Experimentally, Ba2TiSi2O8 (P4bm) has a volume of 14.54 Å³/atom (diffraction). Ba2TiSi2O8 (P4bm) was studied in r2SCAN meta-GGA, where its volume equals 14.7 Å³ per atom.

KTlGa2Te3 (P2/m) was studied in r2SCAN meta-GGA, where its electronic permittivity by r2SCAN equals 8.53.

Mn3CoPd2(0001) surface (P-3m1) was studied in r2SCAN meta-GGA, where its surface energy equals 1.92 J/m².

CsInAs4 (C2) was studied in HSE06 hybrid DFT, where its computed band gap equals 1.71 eV.

Within HSE06 hybrid DFT, CuPt-ordered Ga0.5Al0.5As (R3m) is found to have a computed least direct gap of 1.72 eV.

sternbergite (AgFe2S3) (Cmce) was studied in r2SCAN meta-GGA, where its bulk modulus equals 39 GPa.

ScW2C3 (P6_3/mcm) was studied in r2SCAN meta-GGA, where its bulk modulus equals 319 GPa.

Within r2SCAN meta-GGA, BaSr3Zn4Sn19 (R3m) is found to have a shear modulus of 18 GPa and a Young's modulus of 48 GPa.

lithium lutetium fluoride (LiLuF4) (P-42c) was studied in r2SCAN meta-GGA, where its electronic permittivity equals 2.28, its lowest optical vibration at Γ equals 69 cm⁻¹ and its highest vibration at Γ, with the longitudinal shift equals 569 cm⁻¹.

Within HSE06 hybrid DFT, Li3Hf4Ni4In3Sn (R3m) is found to have a volume of 16.1 Å³ per atom.

Within r2SCAN+rVV10, Cs2RbBiTe3(310) surface (P2_13) (remark: perhaps lowered by a distortion) is found to have a surface energy of 0.27 J/m².

BaMgPt2O6 (C2/m) was studied in HSE06 hybrid DFT, where its computed band gap equals 3.87 eV.

Within r2SCAN meta-GGA, Rb3KLi2Fe2F12 (P4/nmm) is found to have a bulk modulus of 50 GPa.

Within HSE06+D3, BiSbOSe2 (C2/m) is found to have a formation energy of -0.67 eV per atom.

Within DD-r2SCANH with spin-orbit coupling, LiBa3CeMgCd4As7 (R3m) is found to have an excess of the least direct gap over the band gap by DD-r2SCANH of 0.11 eV.

Within r2SCAN meta-GGA, TbB2C (Pbam) is found to have a resistivity at 300 K of 33.3 μΩ cm.

Within optB86b-vdW, BiZn(OH)Te2·5H2O (Cm) is found to have a density of 3.74 g/cm³ and an energy above competing phases of 34 meV/atom.

Within HSE06 hybrid DFT, NaLuMg6S8 (R3m) is found to have a volume of 22.6 Å³ per atom.

Cs2Li2SnO4 (P-1) was studied in HSE06 hybrid DFT, where its formation energy equals -1.67 eV per atom.

Mg2ScNbO6 (R3) was studied in DD-r2SCANH with spin-orbit coupling, where its excess of the least direct gap over the band gap by DD-r2SCANH equals 0.15 eV.

Within r2SCAN meta-GGA, ZnBe15O16 (P3m1) (temperature: 300) is found to have a lattice thermal conductivity in its best direction at 300 K by the Boltzmann equation in r2SCAN of 64.89 W/(m K), a mean lattice thermal conductivity with one isotope of each element at 300 K by the Boltzmann equation in r2SCAN of 62.40 W/(m K), a share of the heat-carrying phonons' scattering that is by four-phonon collisions at 300 K by the Boltzmann equation in r2SCAN of 3.4 %, a free path beyond which half of the heat is carried at 300 K by the Boltzmann equation in r2SCAN of 57.0 nm, a lattice thermal conductivity along a at 300 K by the Boltzmann equation in r2SCAN of 64.89 W/(m K) and a lattice thermal conductivity along b at 300 K by the Boltzmann equation in r2SCAN of 64.89 W/(m K).

Within r2SCAN meta-GGA, Sc6HfTa2C6N3 (C2/m) is found to have a density of 7.23 g/cm³, an energy above competing phases of 26 meV/atom, a cohesive energy of 7.16 eV/atom and a states at Fermi level of 0.14 per eV per atom.

scandium monoselenide (ScSe) (P6_3/mmc) was studied in r2SCAN meta-GGA, where its formation energy equals -1.81 eV per atom.

Li2ThP2 (P-3m1) was studied in HSE06 hybrid DFT, where its computed band gap equals 1.70 eV.